DFT results

With r2SCAN+rVV10, we obtain for TiO2 (P63/mmc) a theoretical least direct gap of 1.54 eV. In experiments on TiO2 (anatase, I41/amd), the smallest direct gap is 3.5 eV.
With HSE06, we obtain for orthorhombic Al2SiO5 (#59) a theoretical least direct gap of 7.21 eV, a density of 3.63 g/cm³ and an energy above competing phases of 41 meV/atom. Experimentally, Al2SiO5 (β) has a density of 3.25 g/cm³. Experimentally, Al2SiO5 (Pnma) has a band gap of 9.1 eV (single crystal, XPS valence edge plus core-level electron energy loss onset).
With r²SCAN, we obtain for tetragonal Be3SiB2 (#122) a theoretical least direct gap of 0.21 eV.
Calculations on monoclinic SrP2Se6 (#4) with r²SCAN yield a theoretical least direct gap of 1.61 eV.
With HSE06, we obtain for Ag2Cu3O6 (P-1) a theoretical least direct gap of 1.34 eV, a density of 6.06 g/cm³ and an energy above competing phases of 187 meV/atom.
With HSE06+D3, we obtain for monoclinic SnIr2O7 (tin iridium oxide) (#14) a theoretical least direct gap of 1.22 eV and a density of 9.07 g/cm³.
With r2SCAN+rVV10, we obtain for triclinic GeSbBr8 (#2) a theoretical least direct gap of 1.09 eV.
Calculations on rhombohedral TlScTe2 (thallium scandium telluride) (#166) with r²SCAN yield a theoretical least direct gap of 0.70 eV and a theoretical band gap with spin-orbit coupling of 0.16 eV.
With r2SCAN+rVV10, we obtain for NiGaSbS4 (R-3m) a theoretical least direct gap of 0.65 eV.
With HSE06, we obtain for Y2Zr2O2N2I3F (Pmmn) a theoretical least direct gap of 2.43 eV and a theoretical band gap with spin-orbit coupling of 2.18 eV.
Calculations on monoclinic Rb4NaGeO3(NH)(NH2) (#15) with HSE06 yield a theoretical least direct gap of 3.43 eV.
With HSE06, we obtain for monoclinic ordered Mg0.5Zn0.5Be2N2 (#10) a theoretical least direct gap of 5.10 eV.
Calculations on NiSc2O5 (C2/m) with r2SCAN+U yield a theoretical least direct gap of 1.66 eV.
With r2SCANh, we obtain for monoclinic CrWO4 (chromium tungsten oxide) (#12) a theoretical least direct gap of 1.85 eV and a density of 8.00 g/cm³.
With HSE06, we obtain for rhombohedral MgNiFeRuO6 (#146) a theoretical least direct gap of 2.62 eV, a density of 5.47 g/cm³ and an energy above competing phases of 18 meV/atom.
Calculations on hexagonal Sr3TaO5 (strontium tantalum oxide) (#176) with r²SCAN yield a theoretical least direct gap of 0.76 eV.
Calculations on tetragonal ordered AlSb0.8P0.2 (#115) with r2SCAN+rVV10 yield a theoretical least direct gap of 0.36 eV.
With HSE06, we obtain for CaC2-II (C2/c) a theoretical least direct gap of 3.95 eV.
Calculations on orthorhombic SnVO3F (#62) with r2SCAN+rVV10 yield a theoretical least direct gap of 1.54 eV.
Calculations on orthorhombic VO(PO4) (#63) with r2SCANh yield a theoretical least direct gap of 1.56 eV, a density of 3.02 g/cm³ and an energy above competing phases of 88 meV/atom.
With r2SCAN+rVV10, we obtain for triclinic Cu3(AsO4)2 (#2) a theoretical least direct gap of 1.46 eV.
Calculations on monoclinic KAu3GeS4 (#15) with r²SCAN yield a theoretical least direct gap of 2.15 eV.
With HSE06, we obtain for tetragonal LaMn3AlN4 (lanthanum manganese aluminum nitride) (#88) a theoretical least direct gap of 0.99 eV and a density of 5.71 g/cm³.
Calculations on KVMoO6 (Cm) with HSE06 yield a theoretical least direct gap of 4.34 eV.